DFT results

When Ti4NbN5 in Immm is calculated with PET-OMat-S (machine-learned potential) (remark: without LO-TO splitting), the maximum zone-center phonon frequency (no LO-TO splitting) is 561 cm⁻¹.
We ran DFT (LDA) on the (110) face of Heusler MnNi2Ge (6.2 Å film) and found that its vacuum work function is 4.51 eV.
Experimentally, VN (Fm-3m) has a volume of 8.77 Å³/atom (diffraction). We ran DFT-PBE on vanadium mononitride in P63/mmc and found that its V/N is 8.7 Å^3/atom.
Experiment gives Cu (Fm-3m) a mean surface energy of 1.73 J/m² (at high temperature, in vacuum or inert gas, zero creep). We ran PBEsol+D3(BJ) on the (001) face of copper (7.3 Å film) (remark: doubtful: it includes the strain energy of another functional's geometry) and found that its γ_surf is 2.96 J/m^2.
We ran DFT-PBEsol on the (100) face of SrRu2As2 in I4/mmm (4.2 Å film) and found that its average nearest-neighbor distance ⟨d_NN⟩ is 2.529 Å, its film thickness measured between the outermost atomic centers is 2.778 Å and its minimum atomic pair distance r_min is 2.361 Å.
We ran EAM (force field) on the (100) face of TiAl2 in Cmmm (9.8 Å film) and found that its γ_surf is 1.05 J/m^2.
When the (11-20) face of WC-type tantalum mononitride (10.2 Å film) is calculated with DFT-PBEsol, the average nearest-neighbor distance ⟨d_NN⟩ is 2.155 Å, the film thickness measured between the outermost atomic centers is 8.601 Å and the minimum atomic pair distance r_min is 2.051 Å.
We ran DFT-PBEsol on the (110) face of Cu4OS in P-43m (9.6 Å film) and found that its average nearest-neighbor distance ⟨d_NN⟩ is 1.961 Å and its film thickness measured between the outermost atomic centers is 6.396 Å.
When the (001) face of NiFe in C2/m (8.5 Å film) is calculated with DFT-r2SCAN, the total magnetic moment per atom is 1.81 μB/atom.
We ran HSE06@PBE on the (001) face of trirutile magnesium tantalate (4.6 Å film) and found that its ionization energy is 8.71 eV.
When a cobalt substitutional on silver in chalcopyrite silver aluminium sulfide in I-42d (1 in 8) is calculated with DFT-PBEsol, the net spin magnetic moment per cell is 2 μ_B and the maximum local spin moment is 1.673 μ_B.
When a neutral aluminum-on-indium antisite defect (site 1 of 3) in ordered In1.5Al0.5O3 in R3 (40-atom cell, from the pure elements) is calculated with SevenNet-l3i5 (machine-learned potential), the defect formation energy is -2.70 eV.
We ran DFT-PBE on the (0001) face of D019 Ti3Sn (9.4 Å film) and found that its D(E) averaged from about 0.2 eV below to about 0.2 eV above E_F is 1.479 states/eV per atom.
We ran vdW-DF2 on the (11-20) face of VTiCN in R3m (7.3 Å film) (remark: doubtful: it includes the strain energy of another functional's geometry) and found that its γ_surf is 2.48 J/m^2.
When the (11-20) face of hexagonal cadmium selenide (8.6 Å film) is calculated with PBE+D3(BJ), the γ_surf is 0.43 J/m^2.
We ran DFT-PBE on the (001) surface of pyrite-type NiS2 in Pa-3 (8.3 Å film) (remark: doubtful: it includes the strain energy of another functional's geometry) and found that its γ_surf is 0.10 J/m^2.
We ran DFT-r2SCAN on GaB5Sb3As3 in Cm and found that its average distance from As to its 4 nearest neighbors is 2.162 Å and its average distance from Sb to its 4 nearest neighbors is 2.331 Å.
We ran DFT-PBEsol on a silicon substitutional on phosphorus in palladium diphosphide in C2/c (12.5% Si) and found that its a is 6.798 Å, its lattice constant b is 5.873 Å, its c is 5.913 Å, its avg. dopant–NN distance (4 neighbors) is 2.301 Å and its per-atom volume change ΔV/V_0 is 0.155 %.
When a tungsten substitutional on zirconium in AlZr in P-6m2 (1 in 18) is calculated with DFT-PBE, the D(E) averaged from about 0.4 eV below to about 0.4 eV above E_F is 0.976 states/eV per atom.
When Ga2PSb in Pmn21 is calculated with DFT-PBE, the a is 4.127 Å, the lattice constant b is 7.176 Å, the c is 6.777 Å, the ρ is 4.835 g/cm3, the average nearest-neighbor distance ⟨d_NN⟩ is 2.457 Å and the minimum atomic pair distance r_min is 2.378 Å.
As measured, bulk GaAs (F-43m) has a band gap of 1.42 eV (300 K, bulk). We ran DFT-r2SCAN on the (110) face of gallium(III) arsenide (12.1 Å film) and found that its calculated smallest direct gap is 1.442 eV.
When the neutral selenium self-interstitial in hafnium silicon selenide in Pmmn (under -1% of biaxial strain in the (100) plane, 24-atom cell, from the pure elements) is calculated with r²SCAN+rVV10 (remark: doubtful: it includes the strain energy of another functional's geometry), the defect formation energy is 6.26 eV.
When InAg2Sb in Pmm2 is calculated with DFT-r2SCAN, the E_form is 0.12 eV atom⁻¹.
When the (110) face of rock-salt lanthanum monoselenide (12.7 Å film) is calculated with DFT (LDA), the D(E) averaged from about 0.2 eV below to about 0.2 eV above E_F is 0.531 states/eV per atom.
We ran DFT-PBE on GaAl5As6 in Pmm2 and found that its a is 4.057 Å, its lattice constant b is 12.18 Å, its c is 5.728 Å, its ρ is 3.838 g/cm3, its average nearest-neighbor distance ⟨d_NN⟩ is 2.482 Å and its average distance from As to its 4 nearest neighbors is 2.483 Å.
When a chromium substitutional on vanadium in WVC2 in Pmm2 (12.5% Cr) is calculated with DFT-PBEsol, the a is 2.759 Å, the lattice constant b is 2.846 Å, the c is 4.915 Å, the avg. dopant–NN distance (6 neighbors) is 2.102 Å and the per-atom volume change ΔV/V_0 is -0.624 %.
When ordered NiGe0.5Si0.5 in Pmn21 is calculated with DFT-PBEsol (remark: doubtful: it includes the strain energy of another functional's geometry), the E_form is -0.47 eV atom⁻¹.
We ran WC on the (010) face of Fe3Pd in Cmmm (8.4 Å film) and found that its total magnetic moment per atom is 2.17 μB/atom.
We ran DFT-r2SCAN on ordered Hf0.5Ti0.5Si2 in P-1 and found that its D(E) averaged from about 0.4 eV below to about 0.4 eV above E_F is 0.242 states/eV per atom.
We ran DFT-PBE on a neutral tin-on-silicon antisite defect in Sn2SiGe3 in P3m1 (24-atom cell, from the pure elements) (remark: doubtful: it includes the strain energy of another functional's geometry) and found that its defect formation energy is 0.41 eV.
In experiments on MoTe2 (P21/m), the formation enthalpy is -84 kJ/mol (powder, 298.15 K, quoted from O'Hare and Hope). We ran MACE-MPA-0 (machine-learned potential) on molybdenum ditelluride in P21/m (remark: doubtful: it includes the strain energy of another functional's geometry) and found that its E_form is -0.26 eV atom⁻¹.
We ran DFT-PBE on the (111) face of cubic strontium chloride (8.0 Å film) and found that its ionization energy is 7.29 eV.